Simulation summary

Q: What does r2SCAN+U+rVV10 give for TiVO4(OH) (#9)?
A: The atomic volume is 12 A^3/atom.

Q: What does DFT-r2SCAN give for Zr18SnAs9Te17 (#156)?
A: The atomic volume is 27 A^3/atom.

Q: What does DFT-r2SCAN give for HfTa3Co2 (#42)?
A: The atomic volume is 16 A^3/atom.

Q: What does DFT-r2SCAN give for Hf9N10H2 (P-1)?
A: The atomic volume is 11 A^3/atom.

In the lab, ZrAs2 (Pnma) shows a volume of 18.87 Å³/atom (diffraction).
Q: What does DFT-r2SCAN give for ZrAs2 (I4/mcm)?
A: The atomic volume is 20 A^3/atom.

Task: estimate the DFT-PBEsol result for PdAl3 (#63).
Answer: atomic volume 16 A^3/atom

Q: What does DFT-r2SCAN give for Ti7Nb2C6Sb2 (#12)?
A: The atomic volume is 14 A^3/atom.

Task: estimate the DFT-r2SCAN result for CsLaRu4As4 (#65).
Answer: atomic volume 21 A^3/atom